Relaxed structures from a DFT study of Co on Al's site in Al2O3 (R-3c)

They can include metastable forms and reference structures, such as a clean host or a free molecule. Learned potentials proposed many of the starting structures, and made any amorphous part.

A periodic cell (Al75CoO114, charge +3, atomic moments summing to 2.8 μB), relaxed in r2SCAN:
190
Lattice="7.1392 9.6176 4.3319 11.8987 -1.3739 -4.3319 -4.7595 10.9915 -4.3319" pbc="T T T"
O 7.883 8.199 -7.536
O 5.553 9.693 -7.526
O 7.999 10.961 -7.548
Co 7.141 9.62 -6.656
Al 7.132 6.827 -6.262
Al 4.725 11.017 -6.253
Al 9.561 11.011 -6.256
O 8.787 4.249 -5.424
O 6.217 5.493 -5.413
O 10.972 5.502 -5.416
O 4.039 6.765 -5.42
O 8.782 6.778 -5.436
O 1.662 8.358 -5.419
O 6.442 8.354 -5.407
O 11.164 8.358 -5.42
O 3.857 9.617 -5.431
O 8.587 9.644 -5.403
O 1.667 10.878 -5.424
O 6.398 10.862 -5.408
O 11.177 10.881 -5.413
O 4.029 12.481 -5.414
O 8.784 12.463 -5.429
O 6.22 13.732 -5.419
O 10.97 13.731 -5.422
O 8.79 14.993 -5.419
Al 7.138 4.116 -4.571
Al 11.899 4.129 -4.577
Al 0.01 8.24 -4.579
Al 4.723 8.247 -4.552
Al 9.537 8.213 -4.553
Al 2.376 12.368 -4.57
Al 7.161 12.395 -4.554
Al 11.904 12.368 -4.57
Al 9.513 16.48 -4.579
Al 11.869 1.401 -4.112
Al 4.757 5.497 -4.091
Al 9.52 5.486 -4.087
Al -2.34 9.636 -4.111
Al 2.37 9.626 -4.088
Al 11.903 9.62 -4.089
Al 4.759 13.743 -4.089
Al 9.53 13.747 -4.088
Al 11.894 17.821 -4.122
Al 7.14 9.621 -4.005
O 8.088 -0.016 -3.262
O 7.869 2.856 -3.251
O 12.619 2.851 -3.252
O 5.682 4.127 -3.251
O 10.439 4.114 -3.254
O 7.868 5.387 -3.253
O 5.495 6.995 -3.267
O -1.46 8.256 -3.254
O 0.723 9.513 -3.251
O 10.235 9.508 -3.267
O 3.108 11.104 -3.252
O 0.917 12.369 -3.253
O 5.687 12.355 -3.267
O 10.441 12.369 -3.252
O -1.68 13.615 -3.26
O 12.631 13.635 -3.251
O 10.253 15.23 -3.252
O 15.008 15.255 -3.261
O 8.067 16.49 -3.252
O 10.264 17.751 -3.254
O 10.24 1.244 -3.248
O 3.11 5.39 -3.247
O 12.625 5.381 -3.25
O 0.724 6.987 -3.249
O 10.244 6.976 -3.249
O 8.062 8.239 -3.248
O 12.818 8.245 -3.249
O 3.298 8.25 -3.249
O 5.483 9.51 -3.247
O -1.662 11.122 -3.244
O 7.873 11.109 -3.246
O 12.624 11.106 -3.249
O 3.11 13.627 -3.248
O 7.874 13.63 -3.248
O 5.489 15.224 -3.248
O 12.838 16.493 -3.247
Al 4.763 2.752 -2.412
Al 9.514 2.756 -2.401
Al 14.269 2.754 -2.413
Al -2.37 6.878 -2.416
Al 2.375 6.872 -2.408
Al 7.139 6.864 -2.4
Al 11.901 6.868 -2.408
Al 0.008 10.995 -2.404
Al 4.753 10.997 -2.399
Al 9.527 10.996 -2.4
Al 14.272 10.996 -2.413
Al 2.379 15.109 -2.414
Al 7.141 15.118 -2.409
Al 11.893 15.108 -2.405
Al 9.519 19.225 -2.414
Al 4.775 -0.003 -1.933
Al 2.38 4.122 -1.923
Al 7.143 4.121 -1.922
Al 11.897 4.123 -1.925
Al 0.006 8.248 -1.926
Al 4.759 8.246 -1.912
Al 9.52 8.243 -1.913
Al 14.28 8.244 -1.923
Al 2.38 12.365 -1.923
Al 7.143 12.367 -1.913
Al 11.901 12.368 -1.924
Al 16.656 12.381 -1.936
Al -0.009 16.477 -1.934
Al 4.762 16.489 -1.923
Al 9.521 16.484 -1.926
O 4.049 1.483 -1.091
O 1.446 2.732 -1.065
O 6.221 2.75 -1.083
O -0.733 4.008 -1.085
O 4.029 4.005 -1.082
O 8.794 4.011 -1.083
O 1.65 5.604 -1.085
O 6.411 5.607 -1.088
O 11.172 5.607 -1.084
O 15.933 5.604 -1.087
O 3.841 6.869 -1.085
O 8.598 6.869 -1.079
O 13.362 6.869 -1.082
O 1.654 8.132 -1.082
O 6.414 8.134 -1.083
O 11.172 8.133 -1.087
O 15.952 8.131 -1.065
O 4.033 9.73 -1.079
O 8.79 9.729 -1.083
O 13.558 9.729 -1.081
O 1.46 10.991 -1.081
O 6.221 10.99 -1.081
O 10.979 10.991 -1.084
O 15.729 11.013 -1.091
O 4.034 12.256 -1.085
O 8.793 12.254 -1.079
O 13.548 12.256 -1.085
O 1.653 13.849 -1.086
O 6.412 13.851 -1.086
O 11.17 13.853 -1.084
O 3.837 15.12 -1.08
O 8.6 15.114 -1.08
O 1.642 16.362 -1.092
O 6.413 16.379 -1.084
O 4.025 17.99 -1.064
O 6.222 19.241 -1.082
Al 2.421 1.376 -0.281
Al 16.625 9.659 -0.286
Al 2.364 17.818 -0.283
Al 4.759 5.492 -0.248
Al 9.521 5.494 -0.24
Al 2.38 9.617 -0.24
Al 7.141 9.617 -0.239
Al 11.902 9.617 -0.248
Al 4.759 13.741 -0.249
Al 9.521 13.739 -0.24
Al 4.765 2.755 0.237
Al 2.379 6.872 0.24
Al 7.142 6.872 0.242
Al 11.901 6.871 0.24
Al 4.76 10.993 0.242
Al 9.52 10.994 0.243
Al 14.269 10.997 0.237
Al 2.381 15.107 0.236
Al 7.141 15.118 0.239
O 5.482 4.234 1.081
O 3.299 5.495 1.078
O 8.06 5.499 1.088
O 5.49 6.758 1.086
O 10.248 6.76 1.087
O 3.109 8.357 1.087
O 7.87 8.356 1.091
O 12.629 8.356 1.08
O 5.682 9.617 1.091
O 10.442 9.621 1.086
O 3.112 10.881 1.091
O 7.866 10.882 1.093
O 12.63 10.879 1.083
O 5.487 12.476 1.089
O 10.245 12.477 1.09
O 3.303 13.745 1.079
O 8.061 13.742 1.085
O 5.488 15.006 1.081
Al 4.757 8.24 1.908
Al 9.524 8.244 1.912
Al 7.141 12.372 1.909
Al 7.142 9.615 2.401
O 6.237 8.24 3.273
O 8.787 9.518 3.27
O 6.398 11.083 3.279

A periodic cell (Al31CoO48, charge +3, net moment 3 μB), relaxed in HSE06 with forces of up to 0.11 eV/Å left:
80
Lattice="-4.7595 -8.2436 0 -9.5189 0 0 -4.7595 -2.7479 -8.6638" pbc="T T T"
Al -9.583 -8.187 -8.482
Al -7.166 -4.221 -8.501
Al -14.273 -8.222 -8.431
Al -11.876 -4.094 -8.432
O -13.313 -9.623 -7.608
O -15.942 -8.372 -7.61
O -11.184 -8.383 -7.582
O -8.806 -6.77 -7.6
O -13.546 -6.728 -7.596
O -10.977 -5.48 -7.589
O -6.203 -5.502 -7.591
O -8.773 -4.243 -7.604
O -11.173 -2.601 -7.587
O -8.715 -9.654 -7.486
O -13.539 -4.169 -7.472
O -6.306 -2.758 -7.466
Al -7.156 -6.875 -6.759
Al -9.486 -2.767 -6.763
Al -11.889 -6.841 -6.736
Co -4.733 -2.799 -6.566
Al -16.54 -9.613 -6.255
Al -14.28 -5.556 -6.254
Al -9.518 -5.503 -6.259
Al -11.935 -9.535 -6.236
O -7.888 -8.19 -5.487
O -7.991 -2.756 -5.49
O -10.261 -9.77 -5.397
O -14.946 -9.738 -5.416
O -12.637 -8.105 -5.407
O -15.216 -6.897 -5.424
O -10.443 -6.88 -5.426
O -12.628 -5.606 -5.42
O -7.86 -5.626 -5.43
O -10.233 -3.999 -5.431
O -5.432 -4.035 -5.373
O -12.831 -2.717 -5.417
Al -9.499 -8.22 -4.568
Al -11.87 -4.168 -4.562
Al -7.168 -4.133 -4.567
Al -14.273 -8.236 -4.55
Al -11.9 -6.878 -4.085
Al -7.121 -6.859 -4.095
Al -9.532 -2.74 -4.085
Al -4.765 -2.753 -3.97
O -10.973 -8.253 -3.26
O -6.215 -8.244 -3.253
O -8.768 -6.989 -3.268
O -6.402 -5.374 -3.264
O -8.597 -4.103 -3.272
O -11.187 -2.862 -3.279
O -13.557 -6.983 -3.23
O -11.175 -5.393 -3.248
O -3.821 -4.129 -3.242
O -6.423 -2.86 -3.239
O -8.786 -1.259 -3.238
O -4.022 -1.256 -3.249
Al -9.512 -5.491 -2.445
Al -4.758 -5.493 -2.439
Al -7.14 -1.367 -2.416
Al -2.367 -1.376 -2.438
Al -9.496 -8.255 -1.936
Al -14.286 -8.244 -1.913
Al -11.91 -4.137 -1.925
Al -7.151 -4.085 -1.935
O -7.841 -8.36 -1.06
O -10.186 -6.757 -1.112
O -12.846 -5.525 -1.059
O -8.08 -5.441 -1.111
O -10.265 -4.25 -1.099
O -5.502 -4.238 -1.102
O -7.884 -2.595 -1.061
O -3.126 -2.646 -1.111
O -10.441 -1.383 -1.065
O -5.694 -1.356 -1.089
O -12.654 -8.302 -1.008
O -5.525 -6.798 -1.008
Al -11.786 -6.842 -0.328
Al -7.219 -6.793 -0.326
Al -9.543 -2.79 -0.288
Al -4.78 -2.742 -0.25

A periodic cell (Al31CoO48, charge +2, net moment 2 μB), relaxed in HSE06 with forces of up to 0.26 eV/Å left:
80
Lattice="-4.7595 -8.2436 0 -9.5189 0 0 -4.7595 -2.7479 -8.6638" pbc="T T T"
Al -9.557 -8.22 -8.452
Al -14.273 -8.241 -8.433
Al -7.138 -4.167 -8.442
Al -11.862 -4.108 -8.444
O -13.332 -9.632 -7.593
O -15.952 -8.369 -7.598
O -11.176 -8.369 -7.577
O -8.799 -6.772 -7.587
O -13.545 -6.73 -7.595
O -10.975 -5.486 -7.587
O -6.195 -5.502 -7.581
O -8.779 -4.239 -7.587
O -11.18 -2.617 -7.584
O -8.675 -9.677 -7.513
O -13.558 -4.159 -7.534
O -6.339 -2.684 -7.53
Al -11.887 -6.857 -6.743
Al -7.151 -6.868 -6.745
Al -9.512 -2.764 -6.744
Co -4.755 -2.741 -6.652
Al -16.604 -9.598 -6.258
Al -11.941 -9.585 -6.264
Al -14.277 -5.547 -6.261
Al -9.517 -5.498 -6.261
O -10.261 -9.769 -5.414
O -14.989 -9.73 -5.418
O -12.633 -8.124 -5.42
O -7.869 -8.148 -5.435
O -15.204 -6.882 -5.422
O -10.439 -6.876 -5.421
O -12.632 -5.606 -5.424
O -7.861 -5.608 -5.422
O -10.25 -4.01 -5.422
O -5.452 -3.997 -5.42
O -12.844 -2.726 -5.422
O -8.049 -2.745 -5.436
Al -14.275 -8.242 -4.558
Al -9.487 -8.207 -4.559
Al -11.88 -4.166 -4.56
Al -7.185 -4.116 -4.562
Al -11.899 -6.885 -4.094
Al -7.121 -6.864 -4.095
Al -9.531 -2.74 -4.092
Al -4.758 -2.75 -3.989
O -10.961 -8.262 -3.272
O -8.77 -6.982 -3.253
O -6.4 -5.363 -3.277
O -8.601 -4.109 -3.253
O -11.189 -2.864 -3.274
O -6.213 -8.243 -3.248
O -13.545 -6.985 -3.242
O -11.175 -5.397 -3.25
O -3.835 -4.135 -3.247
O -6.417 -2.856 -3.247
O -8.79 -1.262 -3.248
O -4.018 -1.259 -3.249
Al -9.514 -5.496 -2.427
Al -4.765 -5.509 -2.416
Al -7.144 -1.365 -2.414
Al -2.364 -1.376 -2.412
Al -9.494 -8.25 -1.922
Al -14.278 -8.246 -1.923
Al -11.908 -4.137 -1.92
Al -7.142 -4.104 -1.922
O -7.839 -8.358 -1.06
O -12.625 -8.342 -1.065
O -10.215 -6.764 -1.098
O -5.496 -6.764 -1.073
O -12.833 -5.521 -1.059
O -8.065 -5.475 -1.095
O -10.258 -4.252 -1.094
O -5.49 -4.233 -1.092
O -7.876 -2.614 -1.065
O -3.105 -2.647 -1.089
O -10.435 -1.382 -1.078
O -5.677 -1.368 -1.089
Al -11.839 -6.871 -0.296
Al -7.154 -6.832 -0.283
Al -9.541 -2.776 -0.286
Al -4.757 -2.748 -0.244

A periodic cell (Al31CoO48, charge -1, net moment 3 μB), relaxed in HSE06:
80
Lattice="-4.7595 -8.2436 0 -9.5189 0 0 -4.7595 -2.7479 -8.6638" pbc="T T T"
Al -14.276 -8.245 -8.421
Al -9.513 -8.232 -8.424
Al -11.887 -4.133 -8.425
Al -7.149 -4.126 -8.424
O -13.387 -9.604 -7.58
O -8.508 -9.497 -7.619
O -11.162 -8.355 -7.582
O -15.897 -8.334 -7.581
O -13.543 -6.795 -7.581
O -8.779 -6.743 -7.584
O -10.966 -5.512 -7.584
O -6.217 -5.493 -7.582
O -13.484 -4.372 -7.619
O -8.804 -4.233 -7.584
O -11.17 -2.641 -7.582
O -6.556 -2.623 -7.617
Co -4.758 -2.75 -6.85
Al -11.903 -6.88 -6.739
Al -7.125 -6.873 -6.739
Al -9.52 -2.739 -6.738
Al -16.682 -9.627 -6.259
Al -11.876 -9.637 -6.259
Al -14.271 -5.47 -6.259
Al -9.517 -5.497 -6.26
O -15.008 -9.73 -5.412
O -12.626 -8.137 -5.412
O -7.865 -8.124 -5.409
O -15.195 -6.87 -5.412
O -10.437 -6.866 -5.412
O -12.618 -5.616 -5.408
O -7.87 -5.61 -5.412
O -10.243 -4.016 -5.412
O -8.068 -2.753 -5.409
O -10.291 -9.685 -5.345
O -5.502 -4.076 -5.344
O -12.757 -2.732 -5.347
Al -14.276 -8.245 -4.58
Al -9.519 -8.241 -4.567
Al -11.893 -4.123 -4.567
Al -7.139 -4.127 -4.566
Al -4.757 -2.749 -4.156
Al -11.898 -6.872 -4.094
Al -7.135 -6.872 -4.094
Al -9.516 -2.747 -4.094
O -8.791 -6.977 -3.254
O -11.161 -5.383 -3.254
O -8.597 -4.129 -3.254
O -10.985 -8.229 -3.224
O -6.215 -8.245 -3.248
O -13.547 -6.982 -3.248
O -6.417 -5.402 -3.224
O -3.83 -4.118 -3.245
O -11.147 -2.859 -3.224
O -6.405 -2.867 -3.244
O -8.788 -1.262 -3.248
O -4.035 -1.261 -3.245
Al -9.516 -5.498 -2.406
Al -4.749 -5.492 -2.409
Al -7.135 -1.385 -2.409
Al -2.386 -1.372 -2.41
Al -14.277 -8.245 -1.92
Al -9.527 -8.247 -1.933
Al -11.894 -4.112 -1.933
Al -7.129 -4.13 -1.933
O -12.627 -8.359 -1.076
O -7.883 -8.356 -1.111
O -10.248 -6.758 -1.088
O -5.485 -6.762 -1.075
O -12.808 -5.483 -1.111
O -8.06 -5.5 -1.088
O -10.242 -4.236 -1.088
O -5.482 -4.235 -1.081
O -7.859 -2.654 -1.112
O -3.109 -2.635 -1.081
O -10.438 -1.373 -1.075
O -5.68 -1.378 -1.081
Al -11.896 -6.851 -0.239
Al -7.155 -6.88 -0.239
Al -9.5 -2.761 -0.24
Al -4.757 -2.749 -0.239

A periodic cell (Al31CoO48, charge -2, net moment 2 μB), relaxed in HSE06:
80
Lattice="-4.7595 -8.2436 0 -9.5189 0 0 -4.7595 -2.7479 -8.6638" pbc="T T T"
Al -14.276 -8.245 -8.42
Al -9.512 -8.249 -8.413
Al -11.903 -4.125 -8.413
Al -7.135 -4.116 -8.414
O -13.403 -9.595 -7.585
O -8.477 -9.465 -7.641
O -15.881 -8.326 -7.585
O -11.164 -8.348 -7.582
O -13.544 -6.814 -7.585
O -8.779 -6.739 -7.585
O -10.962 -5.513 -7.585
O -6.223 -5.498 -7.582
O -13.473 -4.412 -7.641
O -8.807 -4.236 -7.585
O -11.163 -2.642 -7.582
O -6.598 -2.612 -7.641
Co -4.757 -2.749 -6.797
Al -11.915 -6.88 -6.742
Al -7.119 -6.883 -6.742
Al -9.514 -2.728 -6.742
Al -16.725 -9.654 -6.273
Al -11.832 -9.661 -6.273
Al -9.517 -5.497 -6.264
Al -14.272 -5.42 -6.274
O -15.011 -9.733 -5.416
O -12.622 -8.14 -5.416
O -7.864 -8.125 -5.409
O -15.196 -6.866 -5.415
O -10.439 -6.861 -5.411
O -12.619 -5.616 -5.408
O -7.874 -5.615 -5.411
O -10.237 -4.017 -5.411
O -8.068 -2.752 -5.408
O -10.313 -9.653 -5.295
O -5.52 -4.111 -5.295
O -12.716 -2.731 -5.295
Al -14.276 -8.245 -4.595
Al -9.518 -8.234 -4.56
Al -11.886 -4.128 -4.561
Al -7.146 -4.13 -4.56
Al -4.758 -2.749 -4.211
Al -11.902 -6.874 -4.099
Al -7.132 -6.874 -4.099
Al -9.516 -2.743 -4.099
O -6.211 -8.247 -3.253
O -13.551 -6.983 -3.252
O -8.793 -6.973 -3.258
O -11.157 -5.384 -3.258
O -8.599 -4.132 -3.258
O -8.787 -1.258 -3.252
O -10.99 -8.215 -3.207
O -6.427 -5.413 -3.207
O -3.824 -4.115 -3.241
O -11.134 -2.862 -3.207
O -6.407 -2.873 -3.241
O -4.04 -1.257 -3.242
Al -9.516 -5.497 -2.402
Al -4.745 -5.487 -2.413
Al -7.134 -1.391 -2.413
Al -2.392 -1.37 -2.412
Al -9.532 -8.252 -1.934
Al -14.276 -8.245 -1.908
Al -11.894 -4.107 -1.934
Al -7.124 -4.133 -1.934
O -12.623 -8.363 -1.082
O -7.89 -8.355 -1.13
O -10.252 -6.756 -1.092
O -5.483 -6.756 -1.083
O -12.805 -5.478 -1.13
O -8.06 -5.505 -1.091
O -10.238 -4.233 -1.092
O -5.479 -4.238 -1.078
O -7.856 -2.66 -1.13
O -3.108 -2.632 -1.078
O -10.444 -1.375 -1.083
O -5.685 -1.381 -1.078
Al -7.157 -6.891 -0.235
Al -11.903 -6.844 -0.235
Al -9.489 -2.758 -0.235
Al -4.757 -2.749 -0.236

A periodic cell (Al31CoO48, charge +4), relaxed in HSE06 with forces of up to 0.16 eV/Å left:
80
Lattice="-4.7595 -8.2436 0 -9.5189 0 0 -4.7595 -2.7479 -8.6638" pbc="T T T"
Al -14.27 -8.248 -8.417
Al -9.551 -8.226 -8.44
Al -7.129 -4.18 -8.437
Al -11.862 -4.109 -8.43
O -13.313 -9.63 -7.594
O -15.948 -8.374 -7.597
O -11.177 -8.368 -7.577
O -8.789 -6.766 -7.581
O -13.552 -6.734 -7.595
O -10.969 -5.485 -7.581
O -6.191 -5.504 -7.578
O -8.774 -4.234 -7.594
O -11.167 -2.619 -7.573
O -8.671 -9.671 -7.546
O -13.537 -4.142 -7.53
O -6.301 -2.693 -7.543
Al -11.9 -6.854 -6.75
Al -7.141 -6.867 -6.745
Al -9.498 -2.751 -6.748
Co -4.759 -2.748 -6.679
Al -16.622 -9.614 -6.256
Al -14.291 -5.539 -6.256
Al -9.524 -5.507 -6.257
Al -11.918 -9.577 -6.245
O -10.245 -9.758 -5.424
O -14.992 -9.735 -5.419
O -12.638 -8.125 -5.411
O -7.868 -8.147 -5.429
O -15.214 -6.887 -5.418
O -10.453 -6.876 -5.419
O -12.639 -5.6 -5.436
O -7.87 -5.609 -5.427
O -10.253 -4.01 -5.414
O -5.46 -4.002 -5.425
O -12.854 -2.73 -5.432
O -8.043 -2.747 -5.449
Al -14.281 -8.234 -4.562
Al -9.498 -8.216 -4.58
Al -11.904 -4.146 -4.581
Al -7.167 -4.11 -4.574
Al -11.895 -6.886 -4.097
Al -7.114 -6.865 -4.088
Al -9.516 -2.746 -4.087
Al -4.762 -2.749 -4.032
O -10.959 -8.256 -3.265
O -8.77 -6.981 -3.258
O -6.399 -5.367 -3.267
O -8.588 -4.107 -3.258
O -3.827 -4.124 -3.252
O -11.178 -2.853 -3.275
O -6.202 -8.241 -3.242
O -13.541 -6.977 -3.242
O -11.168 -5.389 -3.25
O -6.411 -2.851 -3.248
O -8.786 -1.261 -3.24
O -4.014 -1.256 -3.244
Al -9.51 -5.486 -2.425
Al -4.763 -5.493 -2.417
Al -7.141 -1.368 -2.409
Al -2.368 -1.365 -2.413
Al -14.273 -8.252 -1.912
Al -9.507 -8.256 -1.919
Al -11.916 -4.144 -1.921
Al -7.137 -4.108 -1.924
O -7.848 -8.365 -1.062
O -12.628 -8.347 -1.064
O -10.227 -6.766 -1.09
O -5.507 -6.781 -1.058
O -12.843 -5.525 -1.065
O -8.075 -5.474 -1.098
O -10.27 -4.257 -1.1
O -5.492 -4.239 -1.091
O -3.112 -2.652 -1.083
O -7.882 -2.62 -1.057
O -10.432 -1.388 -1.06
O -5.687 -1.372 -1.086
Al -11.861 -6.871 -0.286
Al -7.168 -6.823 -0.281
Al -9.542 -2.792 -0.272
Al -4.774 -2.747 -0.249

A periodic cell (Al31CoO48, charge +4, net moment 2 μB), relaxed in HSE06:
80
Lattice="-4.7595 -8.2436 0 -9.5189 0 0 -4.7595 -2.7479 -8.6638" pbc="T T T"
Al -7.037 -4.168 -8.543
Al -14.298 -8.242 -8.438
Al -9.541 -8.248 -8.425
Al -11.858 -4.076 -8.39
O -13.317 -9.616 -7.585
O -11.188 -8.379 -7.565
O -15.95 -8.343 -7.584
O -13.55 -6.734 -7.603
O -8.817 -6.724 -7.599
O -10.956 -5.48 -7.58
O -6.185 -5.477 -7.619
O -8.686 -4.112 -7.643
O -11.151 -2.602 -7.559
O -8.615 -9.632 -7.535
O -13.523 -4.166 -7.504
O -6.255 -2.696 -7.509
Al -11.913 -6.861 -6.753
Al -7.163 -6.831 -6.771
Al -9.533 -2.668 -6.704
Co -4.766 -2.755 -6.646
Al -16.651 -9.566 -6.266
Al -14.277 -5.51 -6.284
Al -11.935 -9.565 -6.227
Al -9.613 -5.574 -6.205
O -7.915 -5.519 -5.533
O -10.261 -4.016 -5.456
O -10.259 -9.759 -5.405
O -15.003 -9.71 -5.384
O -12.683 -8.16 -5.354
O -7.875 -8.097 -5.416
O -10.483 -6.927 -5.407
O -15.255 -6.812 -5.443
O -12.643 -5.634 -5.43
O -5.448 -4.005 -5.409
O -12.861 -2.717 -5.42
O -8.059 -2.732 -5.432
Al -14.371 -8.144 -4.644
Al -11.913 -4.185 -4.567
Al -7.175 -4.11 -4.577
Al -9.495 -8.235 -4.55
Al -11.904 -6.909 -4.07
Al -7.147 -6.88 -4.077
Al -9.56 -2.823 -4.139
Al -4.758 -2.756 -3.995
O -6.186 -8.255 -3.262
O -8.78 -6.979 -3.251
O -11.183 -5.41 -3.26
O -6.418 -5.382 -3.296
O -8.605 -4.125 -3.276
O -3.837 -4.149 -3.254
O -11.184 -2.884 -3.297
O -10.955 -8.277 -3.247
O -13.566 -7.044 -3.241
O -6.4 -2.868 -3.228
O -4.013 -1.256 -3.242
O -8.729 -1.405 -3.121
Al -2.353 -1.4 -2.473
Al -9.531 -5.499 -2.421
Al -4.774 -5.508 -2.416
Al -7.019 -1.38 -2.334
Al -7.149 -4.126 -1.954
Al -14.264 -8.205 -1.876
Al -9.476 -8.229 -1.907
Al -11.913 -4.157 -1.928
O -12.596 -8.362 -1.065
O -10.223 -6.765 -1.08
O -12.846 -5.524 -1.072
O -8.081 -5.462 -1.106
O -10.264 -4.255 -1.109
O -5.511 -4.267 -1.101
O -7.861 -2.616 -1.08
O -3.094 -2.641 -1.103
O -10.385 -1.396 -1.12
O -7.817 -8.358 -1.036
O -5.514 -6.771 -1.049
O -5.62 -1.37 -1.032
Al -11.867 -6.87 -0.27
Al -7.183 -6.779 -0.293
Al -9.52 -2.813 -0.301
Al -4.762 -2.825 -0.291

A periodic cell (Al31CoO48, charge +4, net moment 2 μB), relaxed in HSE06 with forces of up to 0.15 eV/Å left:
80
Lattice="-4.7595 -8.2436 0 -9.5189 0 0 -4.7595 -2.7479 -8.6638" pbc="T T T"
Al -9.593 -8.203 -8.466
Al -7.151 -4.229 -8.486
Al -14.275 -8.227 -8.425
Al -11.882 -4.113 -8.428
O -13.329 -9.637 -7.591
O -15.94 -8.382 -7.603
O -11.194 -8.403 -7.581
O -8.803 -6.778 -7.611
O -13.553 -6.737 -7.602
O -10.976 -5.493 -7.592
O -6.203 -5.51 -7.589
O -8.76 -4.259 -7.618
O -11.177 -2.61 -7.579
O -8.716 -9.663 -7.482
O -13.545 -4.181 -7.482
O -6.296 -2.768 -7.448
Al -7.16 -6.883 -6.755
Al -9.494 -2.805 -6.793
Al -11.896 -6.854 -6.742
Co -4.74 -2.811 -6.561
Al -16.57 -9.622 -6.258
Al -14.283 -5.57 -6.26
Al -9.511 -5.52 -6.266
Al -11.94 -9.544 -6.229
O -7.906 -8.198 -5.501
O -8.002 -2.763 -5.476
O -10.258 -9.781 -5.393
O -14.986 -9.745 -5.376
O -12.649 -8.113 -5.406
O -15.223 -6.904 -5.421
O -10.449 -6.878 -5.421
O -12.633 -5.62 -5.423
O -7.857 -5.631 -5.428
O -10.223 -4.009 -5.447
O -5.425 -4.047 -5.37
O -12.827 -2.732 -5.416
Al -9.503 -8.217 -4.569
Al -11.872 -4.189 -4.609
Al -7.142 -4.148 -4.57
Al -14.274 -8.215 -4.526
Al -11.899 -6.877 -4.091
Al -7.125 -6.85 -4.091
Al -9.387 -2.732 -4.149
Al -4.755 -2.748 -3.955
O -11.121 -2.691 -3.448
O -10.967 -8.237 -3.251
O -8.773 -6.979 -3.267
O -6.404 -5.369 -3.267
O -8.583 -4.102 -3.274
O -6.215 -8.22 -3.243
O -13.548 -6.97 -3.222
O -11.175 -5.327 -3.248
O -3.789 -4.117 -3.22
O -6.415 -2.856 -3.235
O -8.766 -1.243 -3.245
O -4.016 -1.243 -3.247
Al -9.508 -5.473 -2.446
Al -4.784 -5.502 -2.433
Al -7.132 -1.36 -2.408
Al -2.389 -1.296 -2.39
Al -14.274 -8.24 -1.905
Al -9.516 -8.235 -1.933
Al -7.147 -4.072 -1.928
Al -11.979 -4.232 -1.831
O -10.203 -6.735 -1.109
O -8.093 -5.428 -1.109
O -10.292 -4.213 -1.137
O -5.493 -4.242 -1.103
O -3.099 -2.654 -1.142
O -7.884 -2.595 -1.061
O -10.445 -1.375 -1.076
O -5.689 -1.352 -1.087
O -7.851 -8.353 -1.049
O -12.652 -8.316 -1.006
O -5.534 -6.798 -1.013
O -12.864 -5.57 -1.027
Al -11.789 -6.875 -0.304
Al -7.231 -6.78 -0.339
Al -9.541 -2.778 -0.287
Al -4.781 -2.743 -0.257

A periodic cell (Al31CoO48, charge +3, net moment 3 μB), relaxed in DD-RSH-CAM:
80
Lattice="-4.7595 -8.2436 0 -9.5189 0 0 -4.7595 -2.7479 -8.6638" pbc="T T T"
Al -9.602 -8.174 -8.491
Al -7.156 -4.233 -8.492
Al -11.791 -4.085 -8.491
Al -14.275 -8.245 -8.427
O -13.315 -9.621 -7.601
O -15.946 -8.386 -7.602
O -11.202 -8.374 -7.582
O -8.812 -6.768 -7.603
O -13.564 -6.724 -7.602
O -10.969 -5.472 -7.603
O -6.179 -5.518 -7.583
O -8.767 -4.25 -7.603
O -11.167 -2.595 -7.583
O -8.753 -9.606 -7.495
O -13.455 -4.101 -7.495
O -6.338 -2.78 -7.501
Al -7.176 -6.897 -6.753
Al -11.899 -6.824 -6.753
Al -9.474 -2.771 -6.753
Co -4.757 -2.749 -6.503
Al -9.517 -5.497 -6.257
Al -16.534 -9.633 -6.211
Al -11.945 -9.504 -6.209
Al -14.35 -5.596 -6.211
O -7.896 -8.189 -5.485
O -12.657 -5.557 -5.484
O -7.995 -2.747 -5.486
O -14.938 -9.738 -5.404
O -10.285 -9.738 -5.382
O -12.654 -8.073 -5.403
O -15.236 -6.925 -5.404
O -10.462 -6.865 -5.431
O -7.859 -5.633 -5.432
O -10.229 -3.996 -5.432
O -5.459 -4.042 -5.383
O -12.806 -2.711 -5.382
Al -9.516 -8.226 -4.577
Al -11.881 -4.132 -4.577
Al -7.153 -4.132 -4.578
Al -14.277 -8.245 -4.529
Al -11.898 -6.876 -4.089
Al -7.132 -6.87 -4.089
Al -9.52 -2.745 -4.088
Al -4.757 -2.749 -3.98
O -10.975 -8.244 -3.255
O -8.776 -6.993 -3.273
O -11.183 -5.388 -3.273
O -6.41 -5.385 -3.256
O -8.59 -4.108 -3.273
O -11.166 -2.861 -3.255
O -6.211 -8.254 -3.234
O -13.557 -6.98 -3.233
O -3.828 -4.129 -3.236
O -6.415 -2.864 -3.236
O -8.783 -1.255 -3.234
O -4.027 -1.255 -3.237
Al -9.516 -5.498 -2.456
Al -4.763 -5.497 -2.441
Al -7.135 -1.37 -2.441
Al -2.374 -1.381 -2.441
Al -9.486 -8.254 -1.948
Al -14.277 -8.244 -1.901
Al -11.92 -4.145 -1.948
Al -7.144 -4.092 -1.948
O -7.829 -8.368 -1.066
O -10.186 -6.765 -1.114
O -12.846 -5.526 -1.065
O -8.085 -5.444 -1.114
O -10.278 -4.286 -1.114
O -5.498 -4.235 -1.102
O -3.102 -2.651 -1.102
O -7.877 -2.6 -1.065
O -5.672 -1.365 -1.102
O -12.639 -8.314 -1.004
O -5.518 -6.795 -1.003
O -10.395 -1.385 -1.006
Al -11.782 -6.834 -0.33
Al -7.226 -6.793 -0.329
Al -9.543 -2.867 -0.331
Al -4.757 -2.75 -0.25
